Calculated properties

BiSeO (space group I4/mmm, no. 139), +2% axial strain along [001] at fixed cross-section by HSE → computed min. direct gap 1.268 eV
chalcopyrite copper aluminum selenide by HSE06+D3(BJ) → computed min. direct gap 2.361 eV; vs experiment: band gap = 2.7 eV (chalcopyrite, 298 K)
mercury zinc telluride (HgZn5Te6) (space group P3m1, no. 156) by WC → computed min. direct gap 0.490 eV
Ti2HgI2Br2 (space group C2/m, no. 12) by HISS → computed min. direct gap 0.397 eV
TiSi2C3 (space group P3m1, no. 156) by HLE17 → computed min. direct gap 1.357 eV
CsBr (space group R3m) by r²SCAN → computed min. direct gap 4.760 eV; vs experiment: CsBr (Pm-3m): band gap = 7.3 eV
CaPbHf2O6 (space group Imm2) by B1WC → computed min. direct gap 4.617 eV
sodium silver fluoride (NaAgF2) (space group P63/mmc, no. 194) by HSE → computed min. direct gap 3.833 eV, median energy of optical transitions 11.91 eV
Rb2CdF2Cl2 (space group I4/mmm) by r²SCAN → computed min. direct gap 4.696 eV
Be2PN3 (space group Cmc21, no. 36), +1.5% axial strain along [001] at fixed cross-section by DFT-LDA → computed min. direct gap 5.299 eV
SrCaZrPbO6 (space group R3, no. 146), [1-100] axis strained uniaxially by +0.8% by HSE → computed min. direct gap 4.043 eV
ScB4N5 (space group I-4m2, no. 119), using the AlB4N5 cell parameters by LAK → computed min. direct gap 1.610 eV
calcium zirconium tin nitride (Ca2ZrSnN4) (space group P2/m, no. 10), under 4 GPa pressure by HSE12s → computed min. direct gap 2.386 eV
Bi2SiO5 (space group Cmc21) by DD-RSH-CAM+SOC → computed min. direct gap 4.674 eV
yttrium digermanate (space group C2/m, no. 12) by MGGAC → computed min. direct gap 5.110 eV
InSbF6 (space group C2/m, no. 12) by DFT-LDA → computed min. direct gap 3.367 eV